Simulation summary

crystal; space group; experiment; functional; remark; energy of formation [eV/atom]
Pt4Sb; I4/m; -; TM; -; -0.15
Cu2Ga2Se3S; C2, no. 5; -; DFT-LDA; -; -0.47
Sc2Cl2I3Br; P1, no. 1; -; rVV10; -; -1.92
PbHg3S2Te2; Amm2, no. 38; -; DFT-LDA; -; -0.21
TaAu3; Pmmn, no. 59; -; r2SCAN-L; doubtful: it includes the strain energy of another functional's geometry; 0.07
AlB2-type YB2; -; -; PET-OMat-S (machine-learned potential); -; -0.57
HgSnSe; Cmme, no. 67; -; rVV10; -; -0.29
AuInAg2; P4/mmm, no. 123; -; MS2; -; -0.04
Rb2KIrBr6; Fm-3m, no. 225; -; AM05; -; -1.15
Ga2B2AsBi3; C2, no. 5; -; DFT (PBEsol); -; 0.36
MgZnS2; R3m, no. 160; -; r2SCAN meta-GGA; -; -1.31
La3Zn2Sn2; Immm, no. 71; -; rev-vdW-DF2; doubtful: it includes the strain energy of another functional's geometry; -0.65
HfZrTiTe6; P3m1, no. 156; -; r2SCAN+rVV10; doubtful: it includes the strain energy of another functional's geometry; -0.95
Ga2AlAs3; C2221, no. 20; -; r2SCAN+D4+SOC; doubtful: it includes the strain energy of another functional's geometry; -0.50
ZnCN2; R-3m, no. 166; -; DFT-LDA; doubtful: it includes the strain energy of another functional's geometry; -0.24
Ca2Zn2SiAl; P-6m2, no. 187; -; HSE06 hybrid DFT; doubtful: it relaxed to a cell whose proportions differ from the given one's by over 8%; -0.31
Hg4BeSeTe4; R3m, no. 160; -; DFT (PBEsol); -; -0.14
Ag2SnSb; R3m, no. 160; -; r2SCAN meta-GGA; -; 0.14
LaY3Se6; Fdd2, no. 43; -; PET-OMAD-S (machine-learned potential); -; -1.86
Ti3Mo3Ge2Si; P-62m, no. 189; -; TPSS; -; -0.56
PbCdSn2Se4; P2/m, no. 10; -; DFT (PBEsol); -; -0.46
Cu2TeF6; R-3, no. 148; -; RPA@r2SCAN; -; -1.47
HgIn4Sb4Se; R3m, no. 160; -; PET-OMat-S (machine-learned potential); -; -0.14
TaNb5Fe2; I4/mmm, no. 139; -; HSE06 hybrid DFT; -; 0.08
HfNi; P4/nmm, no. 129; HfNi (Cmcm): formation enthalpy = -0.5006 eV/atom (298 K, direct synthesis calorimetry); HSE06 hybrid DFT; -; -0.25
Ba3CoO6; C2/m, no. 12; -; HSE06 hybrid DFT; -; -1.74
SnSe2; Fd-3m, no. 227; SnSe2 (P-3m1): formation enthalpy = -120 kJ/mol (298 K, thermochemical tables); r2SCAN meta-GGA; -; -0.42
Pt3S2Se2Te2; Cm; -; optB86b-vdW; doubtful: it includes the strain energy of another functional's geometry; -0.38
KInS2; I-4m2; -; RPA@r2SCAN; -; -1.19
SrCaSi4; I-4m2, no. 119; -; PET-OMat-S (machine-learned potential); -; -0.36
Pb4ZnTeSe4; I4/m, no. 87; -; DFT-LDA; doubtful: it includes the strain energy of another functional's geometry; -0.40
Ti2SeO; P-62m, no. 189; -; HSE06 hybrid DFT; -; -1.44